DFT results

Compound  Symmetry  Case  Method  Result  measured
LaMg10Pd2  Fmmm  neutral Pd vacancy  r²SCAN  vacancy-induced Δμ<sub>tot</sub> 0.00 μ_B  -
HoPdSn  P-62m, #189  -  r²SCAN  formation energy -0.99 eV per atom  -
Sn15CH64  P1  (01-1) surface  r2SCAN+rVV10  surface energy σ 0.08 J/m^2  -
Mg<sub>5</sub>VO<sub>6</sub>  C2/m, #12  -  r2SCAN+U  volume per atom 9.5 Å3/atom  -
Ta<sub>2</sub>BeSi  P2<sub>1</sub>/m, #11  -  r²SCAN  computed bandgap energy 0.00 eV  -
W<sub>5</sub>Mo  Cmmm, #65  -  RPBE  RPBE E<sub>ad</sub>(CO) -1.645 eV  -
AcMg3Zn2  P6/mmm  -  r²SCAN  volumetric mass density 5.03 g/cm³; E<sub>hull</sub> (compound itself excluded from the hull) 12 meV/atom; cohesive energy 2.13 eV per atom; DOS at E<sub>F</sub> 0.66 per eV per atom  -
HoCu2Ge2  I4/mmm, No. 139  -  r²SCAN  G 61 GPa; elastic modulus (E) 156 GPa  -
2H-GaS  -  -  rVV10  volumetric mass density 3.77 g/cm³; E<sub>hull</sub> (compound itself excluded from the hull) -93 meV/atom  density = 3.75 g/cm³ (hexagonal)
La<sub>2</sub>Ni<sub>2</sub>Ge  Immm, #71  -  r²SCAN  magnetic moment 0.00 μB/atom  -
ThGa<sub>2</sub>  P6/mmm, #191  -  r2SCAN+rVV10  formation energy -0.74 eV per atom  ThGa2 (I41/amd): formation enthalpy = -165.3 kJ/mol (298.15 K, high-temperature gallium solution calorimetry)
ScVO<sub>3</sub>  Ibca, #73  -  r2SCAN+U  computed bandgap energy 1.06 eV  -
ordered SnTe<sub>0.8</sub>Se<sub>0.2</sub>  R-3m, #166  -  vdW-DF-cx  formation energy -0.31 eV per atom  -
ZnAl2Te4  I-4  -  HSE06 with spin-orbit coupling where it matters, averaged at 300 K, over all directions  average effective mass of holes with the HSE06 hybrid functional 0.67 mₑ  -
Ti<sub>5</sub>Sn<sub>4</sub>  P6<sub>3</sub>/mcm, #193  (10-12) facet  r²SCAN  vacuum work function 3.94 eV  -
LaNi6Si4  P-6m2  (20-21) surface  the study of adsorption in HSE06+D4 (starting from r2SCAN's structures)  HSE06+D4 adsorption energy of hydrogen -0.93 eV; E<sub>ads</sub> of CO (HSE06+D4) -2.11 eV; hydrogen adsorption energy minus CO adsorption energy from HSE06 with the D4 dispersion correction 1.18 eV  -